DFT results

Measurements on BaNbO3 (Pm-3m) find a volume of 13.18 Å³/atom (diffraction).
Q: What does PBE give for BaNbO3 in R-3m?
A: The volume is 14 Å³ per atom.

Experiment gives NiSi (Pnma) a work function of 4.82 eV.
Task: estimate the LDA result for the (010) surface of NiSi in Pmmn (4.9 Å film).
Answer: work function 4.9 eV

Task: estimate the PBEsol result for Ca3Ag3AsP2 in P3.
Answer: lattice constant a 6.993 Å and lattice constant c 4.180 Å

Q: What does MACE-MPA-0 (machine-learned potential) give for neutral zinc on the magnesium site in ordered Mg0.5Zn0.5O in R-3m (28 atoms per supercell, pure elements as reference)?
A: The defect formation energy is 2.8 eV.

Q: What does PBEsol give for AuIn4 in Ccce?
A: The density of states within about 0.2 eV of the Fermi level is 0.373 states/eV per atom.

Task: estimate the PBE result for the (100) surface of ordered MgSn0.5Si0.5N2 in I-4 (4.7 Å thick).
Answer: ionization potential 4.4 eV

Task: estimate the PBE result for the (100) surface of Ti3NbN4 in I4/mmm (10.7 Å thick).
Answer: density of states within about 0.2 eV of the Fermi level 0.438 states/eV per atom

Task: estimate the PBE result for the (11-20) surface of GaAlAsSb in P3m1 (8.5 Å film).
Answer: ionization potential 5.1 eV

Q: What does PBE give for the (110) surface of WCrN2 in I4mm (7.8 Å film) (remark: doubtful)?
A: The surface energy is 1.4 J/m².

Task: estimate the PBEsol result for a germanium atom occupying a silicon lattice site in malayaite (CaSnSiO5) (1-in-4 replacement).
Answer: substitution energy 3.5 eV

Task: estimate the PBE result for the (10-10) surface of ReRu in P-3m1 (7.1 Å thick).
Answer: density of states within about 0.2 eV of the Fermi level 0.972 states/eV per atom

Q: What does PW91 give for the (11-20) surface of Cd3SeTe2 in P3m1 (8.9 Å thick) (remark: doubtful: it includes the strain energy of another functional's geometry)?
A: The surface energy is 0.2 J/m².

Q: What does WC give for the (001) surface of CoNi4 in C2/m (15.7 Å thick)?
A: The work function is 4.4 eV.

Task: estimate the r²SCAN result for Cd2HgS2Te in P3m1.
Answer: lattice constant a 4.321 Å, lattice constant c 10.63 Å, density 5.961 g/cm³, mean distance to the nearest neighbour 2.601 Å and shortest distance between two atoms 2.550 Å

Q: What does LDA give for a silicon atom occupying an aluminum lattice site in a sheet of aluminum chloride (1-in-8 replacement)?
A: The ionization potential is 5.5 eV.

Q: What does rev-vdW-DF2 give for Mo3ReS5Se3 in Pm?
A: The density of states within about 0.4 eV of the Fermi level is 0.262 states/eV per atom.

Q: What does PBE give for a tungsten atom occupying a molybdenum lattice site in ScTaMo4 in F-43m (doped with 6.25% tungsten)?
A: The lattice constant a is 7.505 Å, the mean distance from the doped site to its 6 nearest neighbours is 2.663 Å and the change in volume per atom is 0.140 %.

Task: estimate the LDA result for ordered WGe0.5Si1.5 in Amm2 (remark: doubtful: it includes the strain energy of another functional's geometry).
Answer: energy of formation -0.3 eV per atom

Q: What does PBE give for the (010) surface of ordered Ta0.5Nb0.5P in Imm2 (8.4 Å thick)?
A: The work function is 4.7 eV.

Task: estimate the PBE+D3(BJ) result for ordered Sn0.75Ge0.25S2 in I-42m.
Answer: energy of formation -0.4 eV per atom

Task: estimate the PBE+U result for ordered Al0.5In0.5GaZnO4 in C2/m.
Answer: transverse speed of sound in a polycrystal 3.644 km/s and elastic Debye temperature 542.1 K

Q: What does LDA give for the (11-20) surface of Ga4AlP5 in R3m (3.8 Å film)?
A: The ionization potential is 5.8 eV.

Q: What does PET-OMat-S (machine-learned potential) give for a neutral As-on-Br antisite in KSn2AsBr2 in P-6m2 (24-atom cell, from the pure elements)?
A: The defect formation energy is 2.3 eV.

Task: estimate the PBEsol result for a boron atom occupying a carbon lattice site (next to 1 Si) in ZrSiC2 in R3m (1 in every 14, with +3.6% equibiaxial strain parallel to (0001) in the ordered crystal's frame).
Answer: net spin moment of the cell 1 μB and largest spin moment on one atom 0.079 μB